compound	space group	case	experimental value	method	remark	result
ordered NbWS3.5Se0.5	P3m1	+3% [1-100] uniaxial strain	-	PBE+D3(BJ)	-	a 3.302 Å; cell parameter along the c axis 24.13 Å; mass per unit volume 6.364 g/cm3; mean distance to the closest neighbouring atom 2.446 Å; shortest Se nearest-neighbour distance 2.574 Å; longest center-to-vertex distance in the Se coordination polyhedron 2.593 Å
zirconium silicate (ZrSiO4)	F-43m	-	ZrSiO4 (I41/amd): band gap = 7.1 eV (estimate from synchrotron-excited luminescence spectra)	LDA	-	computed bandgap energy 4.8 eV
Mg1 Ti1	P-6m2	-	-	PET-OMat-S (machine-learned potential)	-	energy relative to the CuPt-type phase 5.94 meV per atom
Re1 Se2 Sn1 Te2	Pm	at a pressure of 3 GPa	-	r2SCAN	-	mean density of states in a window of roughly ±0.2 eV centred on EF 0.413 states/eV per atom
Al1 As2 Ga2 P1	I-4m2	-	-	PBEsol	-	a 3.957 Å; cell parameter along the c axis 16.77 Å; mass per unit volume 4.391 g/cm3; mean distance to the closest neighbouring atom 2.412 Å
Ge1 Ni1 Pd1 Si1	P4mm	-	-	PBEsol	-	C33 301.7 GPa; C44 77.73 GPa; Hill-averaged Poisson ratio 0.376
Pt3S4Se2	P-3m1	-	-	rev-vdW-DF2	doubtful: the gap is so narrow that the bands may be crossed or inverted	computed minimum direct band gap 0.512 eV
SnSe	I4/mmm	-	SnSe (Fm-3m): volume = 27.27 Å³/atom (diffraction)	LDA	-	volume per atom 26 Å^3/atom
Cd1 Pb1 Se2	P4mm	-	-	rev-vdW-DF2	-	volume per atom 28 Å^3/atom
Al1 Pd1 Sc1 Zn1	F-43m	-	-	r2SCAN	-	mean density of states in a window of roughly ±0.2 eV centred on EF 0.397 states/eV per atom; ⟨vF⟩ 5.686 10⁵ m/s
Mg2 Pb1 Pt1	P63/mmc	at a pressure of 2 GPa	-	PBEsol	-	a 4.694 Å; cell parameter along the c axis 8.343 Å; mass per unit volume 9.405 g/cm3; mean distance to the closest neighbouring atom 2.704 Å; shortest Mg nearest-neighbour distance 2.702 Å; longest center-to-vertex distance in the Mg coordination polyhedron 3.083 Å
InAl2P3	R3	-	-	HSE06@PBE	-	computed minimum direct band gap 2.544 eV
RuIrCo	P3m1	-	-	r2SCAN	-	mean density of states in a window of roughly ±0.4 eV centred on EF 1.042 states/eV per atom; maximum spin magnetic moment on a single atom 1.874 μ_B
NaCl-type lithium hydride	-	-1.6% [111] uniaxial strain	-	WC	-	computed minimum direct band gap 2.798 eV
ordered Hf0.5Zr0.5N	P-6m2	(10-10) in-plane biaxial strain of +0.75%	-	PBEsol	-	mean density of states in a window of roughly ±0.2 eV centred on EF 0.266 states/eV per atom; strain energy 2.294 meV per atom; mean biaxial stress (tension positive) 4.325 GPa
Cd4Te3Se	R3m	-	-	HSE06	-	computed bandgap energy 0.0 eV
ordered Cd0.25Mg0.75S	P3m1	-	-	HSE06@PBE	-	computed minimum direct band gap 3.160 eV
ordered Al0.5In0.5	P4/mmm	+1.5% [001] uniaxial strain	-	PET-OMat-S (machine-learned potential)	doubtful: it relaxed to a cell whose proportions differ from the given one's by over 8%	strain energy 0.322 meV per atom; axial stress under uniaxial loading (tensile positive) 0.344 GPa
O6 Pb1 Sr1 Ti2	P4/mmm	-	-	SevenNet-0+D3(BJ) (machine-learned potential)	-	formation energy from the elements -2.8 eV atom⁻¹
Ge1 In2 O7 Si1	Cm	-	-	PBEsol	-	electron effective mass 0.29 mₑ
ordered BaZr0.5Ti0.5O3	P4/mmm	at a pressure of 8 GPa	BaZr0.5Ti0.5O3 (alloy, Pm-3m) at ambient pressure: band gap = 3.3 eV (diffuse reflectance)	PBEsol	-	computed bandgap energy 2.2 eV
La2 O6 Ru1 Ti1	P4/mmm	-	-	SevenNet-l3i5 (machine-learned potential)	-	B0 191 GPa
Fe1 Ge1 Hf1	P-62m	(10-10) in-plane biaxial strain of -3%	-	PET-MAD-S 1.6 (machine-learned potential)	-	strain energy 26.89 meV per atom; mean biaxial stress (tension positive) -9.997 GPa
Bi2 Ge1 Se2 Te2	-	two-dimensional crystal, uniaxially strained in-plane by -2%, normal to a shortest lattice vector	-	PBE	doubtful	vacuum work function 4.4 eV